GaCl3 (space group C2/m); PBEsol; heat of formation -1.2 eV per atom [experimental value: formation enthalpy -525 kJ/mol (298 K, thermochemical tables)]
Lu5Si3 (space group #193); B3LYP; heat of formation -0.7 eV per atom
3C-aluminum nitride; OFR2; lattice parameter a 4.380 angstrom [experimental value: a = 4.38 Å (zincblende, metastable polytype)]
cubic barium zirconate; PBEsol; lattice parameter a 4.182 angstrom [experimental value: a = 4.193 Å (cubic perovskite)]
chalcopyrite AgFeSe2 (space group I-42d); vdW-DF3-opt2; lattice parameter a 5.862 angstrom; lattice constant c 10.856 angstrom
ZnIn2Te4 (space group I-4), on the r2SCAN+rVV10 structure; LC-ωPBE; calculated direct band gap 5.98 eV [experimental value: smallest direct gap 1.87 eV (reflectivity)]
Ca10Ge16B6O51 (space group #32); PBE0; heat of formation -2.3 eV per atom
ZnSm2BaO5 (space group #62); PBE0 (remark: 4f levels left out); calculated direct band gap 5.31 eV
PtLa (space group #63); r²SCAN; lattice parameter a 3.987 angstrom; b 11.176 angstrom; lattice constant c 4.541 angstrom [experimental value: a = 3.974, b = 11.037, c = 4.558 Å (on the paper's own axes)]
BaV2O8Se (space group #62); r2SCANh; calculated E_g 3.0 eV [experimental value: band gap 2.13 eV (powder, UV-vis diffuse reflectance)]
tetragonal diplatinum silicide; PBEsol; heat of formation -0.8 eV per atom [experimental value: formation enthalpy -190 kJ/mol (298.15 K, calorimetry)]
cubic perovskite potassium manganese fluoride; HSE06+D3; calculated direct band gap 5.19 eV
Mg2GeSe4 (space group #62); LAK; mean atomic volume 25 Å^3/atom
SrGe2 (space group P-3m1), on the r2SCAN structure; LAK; calculated E_g 0.0 eV
cotunnite-type stannous chloride (space group #62); HSE06; heat of formation -1.0 eV per atom [experimental value: formation enthalpy -325.1 kJ/mol (298 K, tabulated standard enthalpy of formation)]
scheelite-type strontium tungstate; r2SCAN0; calculated direct band gap 7.32 eV